According to r2SCAN meta-GGA, Ag₂CuInS₄ (I4̄2m) (+1.6% biaxial strain in the (001) plane) (remark: doubtful: the average over energy may be far from the value at the Fermi level itself, and can even change the other way) has an electronic DOS in a window of about ±0.2 eV centered on the Fermi energy of 0.712 states/eV per atom.

At the mBEEF level, MgY₂ (I4/mmm) shows an electronic DOS in a window of about ±0.2 eV centered on the Fermi energy of 0.941 states/eV per atom and an avg. Fermi velocity v_F of 2.373 10⁵ m/s.

According to r2SCAN+SOC, Ba₆MgLi (I4/mmm) has an electronic DOS in a window of about ±0.2 eV centered on the Fermi energy of 1.352 states/eV per atom.

According to r2SCAN meta-GGA, Ge3Si4C3 (R3m) (+4.5% uniaxial strain along [11-20], other dimensions held) has an electronic DOS in a window of about ±0.2 eV centered on the Fermi energy of 0.104 states/eV per atom, an energy difference ΔE with respect to the unstrained lattice of 16.24 meV/atom and a uniaxial stress σ (positive in tension) of 7.813 GPa.

According to DFT-LDA, Al₄Pb (P3̄m1) has an electronic DOS in a window of about ±0.2 eV centered on the Fermi energy of 0.448 states/eV per atom.

At the DFT-LDA level, LaFe₂Sn (P6₃/mmc) (on the lattice of LaFe2Ge) shows an electronic DOS in a window of about ±0.2 eV centered on the Fermi energy of 0.764 states/eV per atom, a near-E_F spin polarization of -14.41 %, a highest spin magnetic moment among all atomic sites of 1.218 Bohr magnetons and a M_orb for the most magnetic atomic species of 0.024 Bohr magnetons.

At the r2SCAN meta-GGA level, Sb₂AsBi (I4̄2d) (remark: doubtful) shows an electronic DOS in a window of about ±0.2 eV centered on the Fermi energy of 0.576 states/eV per atom.

According to MVS, NpOs2Si2 (I4/mmm) has an electronic DOS in a window of about ±0.2 eV centered on the Fermi energy of 0.796 states/eV per atom, a near-E_F spin polarization of 45.27 % and a highest spin magnetic moment among all atomic sites of 3.233 Bohr magnetons.

According to optB88-vdW, Rh₄Zn₃As (I4/mmm) (on the lattice of Rh4Zn3Sb) has an electronic DOS in a window of about ±0.2 eV centered on the Fermi energy of 0.303 states/eV per atom.

According to DFT-LDA, Sr₂Cr₂O₅ (Pmmm) (no spin) (remark: doubtful) has an electronic DOS in a window of about ±0.2 eV centered on the Fermi energy of 0.672 states/eV per atom.

At the HSE06 hybrid DFT level, VPt₄Si₅ (P3m1) (+2.4% biaxial strain in the (0001) plane, other dimensions held) shows an electronic DOS in a window of about ±0.2 eV centered on the Fermi energy of 0.252 states/eV per atom, an energy difference ΔE with respect to the unstrained lattice of 22.09 meV/atom and a mean in-plane normal stress in the tension-positive convention of 8.678 GPa.

At the DFT (PBEsol) level, MgTiAu₄ (Cmmm) shows an electronic DOS in a window of about ±0.2 eV centered on the Fermi energy of 0.378 states/eV per atom, a polycrystalline shear modulus in the Voigt-Reuss-Hill approximation of 46.00 GPa, an E_VRH of 125.1 GPa, a Voigt-Reuss-Hill Poisson ratio ν_VRH of 0.359, a longitudinal wave velocity of the polycrystalline aggregate of 3.832 km/s and a polycrystalline shear wave velocity of 1.795 km/s.

According to WC, Nb5Pd (P4/mmm) has an electronic DOS in a window of about ±0.2 eV centered on the Fermi energy of 1.096 states/eV per atom.

At the BLYP level, Hf3TiFe2 (Amm2) (on the lattice of Hf3TiRu2) shows an electronic DOS in a window of about ±0.2 eV centered on the Fermi energy of 1.221 states/eV per atom, a near-E_F spin polarization of -2.32 % and a highest spin magnetic moment among all atomic sites of 0.813 Bohr magnetons.

At the r2SCAN+rVV10 level, Mn3Sn (P63/mmc) shows an electronic DOS in a window of about ±0.2 eV centered on the Fermi energy of 0.771 states/eV per atom, a near-E_F spin polarization of -51.26 % and a highest spin magnetic moment among all atomic sites of 3.724 Bohr magnetons. Experiment gives it an ordered moment of 3 μB (for Mn, by neutron diffraction).

At the HSE06 hybrid DFT level, TiPd₅Si (P4/mmm) shows an electronic DOS in a window of about ±0.2 eV centered on the Fermi energy of 0.340 states/eV per atom, a polycrystalline shear modulus in the Voigt-Reuss-Hill approximation of 74.34 GPa, an E_VRH of 197.4 GPa, an elastic stiffness coefficient c11 of 263.6 GPa, an elastic stiffness coefficient c12 of 169.3 GPa and an elastic stiffness coefficient c13 of 140.8 GPa.

According to HSE06 hybrid DFT, Li3ScBi2 (P-3m1) has an electronic DOS in a window of about ±0.2 eV centered on the Fermi energy of 0.090 states/eV per atom.

At the TM level, Ti₃Fe₄Ga (P4/mmm) (+3% biaxial strain in the (001) plane) (remark: doubtful) shows an electronic DOS in a window of about ±0.2 eV centered on the Fermi energy of 0.607 states/eV per atom.

At the DFT (PBEsol) level, Au₆ZnGa (P6̄m2) shows an electronic DOS in a window of about ±0.2 eV centered on the Fermi energy of 0.322 states/eV per atom.

According to DFT (PBEsol), TiRu₂Ni (P4/mmm) has an electronic DOS in a window of about ±0.2 eV centered on the Fermi energy of 0.970 states/eV per atom and an avg. Fermi velocity v_F of 3.971 10⁵ m/s.

According to DFT (PBEsol), CrBiO₃ (Pm3̄m) (on the lattice of TiBiO3) has an electronic DOS in a window of about ±0.2 eV centered on the Fermi energy of 0.217 states/eV per atom, a near-E_F spin polarization of 70.79 % and a highest spin magnetic moment among all atomic sites of 2.345 Bohr magnetons. Measurements on unstrained CrBiO3 (monoclinic distorted perovskite, C2/c) find an ordered moment of 2.55 μB (powder, for Cr, neutron diffraction).

At the optB88-vdW level, rock salt mercury selenide (Fm3̄m) (started as rocksalt) shows an electronic DOS in a window of about ±0.2 eV centered on the Fermi energy of 0.581 states/eV per atom and an avg. Fermi velocity v_F of 5.776 10⁵ m/s.

According to DFT (PBEsol), Ti₃Nb₂Ru₃ (Cmmm) has an electronic DOS in a window of about ±0.2 eV centered on the Fermi energy of 0.702 states/eV per atom.

At the DFT (PBEsol) level, Hf4C2AsS (P-6m2) shows an electronic DOS in a window of about ±0.2 eV centered on the Fermi energy of 0.327 states/eV per atom.